{"formula": "AgAlTe1.792S0.208", "sg": "I-42d", "case": "random alloy", "xc": "HSE06", "calculated band gap [eV]": 2.0}
{"formula": "AgGa(S₀.₈₉₆Se₀.₁₀₄)₂", "sg": "I4̄2d", "case": "random substitutional alloy", "xc": "HSE06", "calculated band gap [eV]": 2.1}
{"formula": "Cu₂ZnSn₀.₅Ge₀.₅S₄", "sg": "I4̄", "case": "random substitutional alloy", "xc": "HSE06", "calculated band gap [eV]": 1.6, "measured": "undoped Cu2ZnSn0.5Ge0.5S4 (alloy, I-4): band gap 1.9 eV (spectroscopic ellipsometry at room temperature)"}
{"formula": "Sr0.625Ba0.375Gd2O4", "sg": "Pnma", "case": "random alloy", "xc": "HSE06", "calculated band gap [eV]": 4.9}